DFT results

Crystal, Space group, System, Theory, Calculated energy gap [eV], experiment
Si2GeO6, "C222, #21", "biaxially strained by +3% in the (100) plane, cell otherwise fixed", LAK, 4.59, -
AlB3P4, "Imm2, #44", -, DFT-LDA, 0.00, -
SrCaS2, "R-3m, #166", -, HSE06@PBE, 3.36, -
zinc blende cadmium telluride, "F-43m, #216", -, GGA-PBEsol, 0.64, band gap 1.45 eV (298 K)
ZrGeSiO6, "P2, #3", under 10 GPa pressure, HSE06@PBE, 6.51, -
WSSe, P-6m2, -, PBE0@PBE, 1.95, "WSSe (P3m1): optical gap 1.9 eV (film, 1 layer, 0 K, photoluminescence)"
Sb4SeTe5, "Cm, #8", under 2 GPa pressure, PBEsol+D3, 0.00, -
Hf5TiN6, "P4/mmm, #123", -1% strain applied along the [100] axis, AM05, 0.00, -